formula & symmetry & experiment & theory & result \\
\hline
Heusler ScNi$_2$Sn & - & volume 15.10 Å³/atom (diffraction) & r²SCAN & volume 15.0 Å³/atom \\
VS$_3$ (vanadium sulfide) & Pnnm, #58 & - & HSE & calculated bandgap 1.23 eV \\